First-principles data

Crystal	Symmetry	Case	Theory	Calculated band gap [eV]	measured
ordered Cd<sub>0.2</sub>Zn<sub>0.8</sub>Se<sub>0.8</sub>Te<sub>0.2</sub>	R3m	under 1 GPa	r2SCANh+SOC	0.50	-
Nb	R-3m	-	DFT-HSE06	0.00	Nb (Im-3m): band gap = 0 eV (a metal, no gap)
NiRuSc<sub>2</sub>	P4/mmm	under 5 GPa	DFT-HSE06	0.00	-
SrTe	P63/mmc	at 4.5 GPa	DD-r2SCANH	2.91	SrTe (Fm-3m) at ambient pressure: smallest direct gap = 3.6 eV (optical spectroscopy)
AuOs<sub>2</sub>Sc<sub>3</sub>	P4/mmm	-	vdW-DF2	0.00	-
AgSc<sub>2</sub>Zn	Cmcm	-	DFT-HSE06	0.00	-
alpha-Bi2O3	P21/c	-	B3LYP	3.82	band gap = 2.8 eV (approximate)
NbSi<sub>2</sub>Ti<sub>2</sub>	P4/mbm	[110] axis strained uniaxially by -3%	DFT-HSE06	0.00	-
Pt<sub>2</sub>S<sub>3</sub>Se<sub>3</sub>Zr	P3m1	-	vdW-DF3-opt2	0.00	-
Ru<sub>3</sub>Ta<sub>2</sub>Ti	P4/mmm	-	DFT-HSE06	0.00	-
hexagonal close-packed Lu	-	-	HSE12	0.00	band gap = 0 eV (a metal, no gap)
C<sub>3</sub>Si<sub>2</sub>Zr	Imm2	-	DFT-HSE06	1.13	-
chalcopyrite As<sub>2</sub>MgSi	I-42d	biaxial ε<sub>∥</sub> = -1%, (110) plane	GLLB-SC	2.13	unstrained As2MgSi (I-42d): optical gap = 1.83 eV (at an unstated temperature)
PtMg2	Fm-3m	-	DFT (LDA)	0.00	-
As<sub>2</sub>SiSr	I-42d	-	DFT-HSE06	1.45	-
GaNiTa	P-62m	-	DFT-r2SCAN	0.00	-